Experimentally, PbSeO3 (P21/m) has a band gap of 3.17 eV. With r²SCAN+rVV10, we obtain for molybdomenite (PbSeO3) a computed minimum vertical gap between the valence and conduction bands of 3.47 eV. With r²SCAN+rVV10, we obtain for ErOI (P4/nmm) a density of 7.51 g cm⁻³ and an energy above the convex hull of competing phases of -135 meV atom⁻¹. When SnCdAg2Se4 (orthorhombic, Cmc21) is measured, the formation enthalpy is -300.8 kJ/mol (298 K, EMF). Calculations on SnCdAg2Se4 (Pmn21) with r²SCAN yield a ΔH_f of -0.42 eV/atom. Calculations on InGe3Te (R-3m) (carriers: both) with HSE06 with spin-orbit coupling where it matters, over all directions yield a conduction-band effective mass of 0.10 mₑ. With GGA-PBEsol, we obtain for the (0001) surface of Ni2SrGe (P63/mmc) (alternative slab cut, spin polarization off) a surface energy per unit area of 1.04 J/m². With Boltzmann equation in r²SCAN, we obtain for LuGdO3 (Pba2) a r2SCAN BTE coherent share of κ_lat at room temperature of 8.07 % and a r2SCAN Boltzmann-equation mean phonon linewidth relative to frequency at room temperature of 1.48 %. In experiments on CdKCl3 (Pnma), the formation enthalpy is -844.7 kJ/mol (298 K, quoted from Glushko's handbook). Calculations on CdKCl3 (R-3) with r²SCAN+rVV10 yield a ΔH_f of -1.77 eV/atom. Calculations on Li2HfNbIrPtGa2 (R3m) (gap: HSE06, wavelength: 1550, height: 310) with r²SCAN with the gap of HSE06, with independent particles yield a max. principal RI (λ = 1550 nm) of 4.18. Calculations on Fe2CoTeSe2 (Pmmn) with r²SCAN yield a K_0 of 17 GPa. Calculations on Sn2Ag3Ge3P6 (I-43m) (carriers: electrons) with HSE yield a min[E_CB2(k) − E_CB1(k)] for k near the CBM (HSE06, up to 5 eV) of 0.18 eV. Calculations on Cd11Ge2Te11 (Pmm2) with HSE yield a computed electronic band gap of 0.95 eV. With Boltzmann equation in r²SCAN, we obtain for Ta2Zn4O9 (P-3c1) a r2SCAN BTE coherent share of κ_lat at room temperature of 22.51 %, a κ_L anisotropy (max/min) at room temperature from the r²SCAN phonon BTE of 1.06, a lowest principal lattice thermal conductivity at room temperature from the phonon Boltzmann equation with r2SCAN force constants of 2.91 W m⁻¹ K⁻¹, a r2SCAN Boltzmann-equation mean phonon linewidth relative to frequency at room temperature of 4.46 % and a lattice thermal conductivity (κ_xx + κ_yy + κ_zz)/3 at room temperature in r2SCAN of 3 W m⁻¹ K⁻¹. With r²SCAN+rVV10, we obtain for LiIn3AlAs3Se2 (Imm2) a density of 4.87 g cm⁻³, an energy above the convex hull of competing phases of 43 meV atom⁻¹ and a cohesive energy (E_coh) of 3.46 eV/atom. Calculations on YTlO3 (Ibca) with r²SCAN yield an ε(0) of 16.3. With r²SCAN, we obtain for VAgCaO4 (Pnma) an electronic contribution to the dielectric constant of 4.09, a lowest Γ-point optical vibrational wavenumber of 27 cm⁻¹ and a highest Γ-point phonon frequency including LO–TO splitting of 914 cm⁻¹. Calculations on AlAgGe2P4 (I-42m) with HSE yield a mean atomic volume of 20.7 Å3/atom.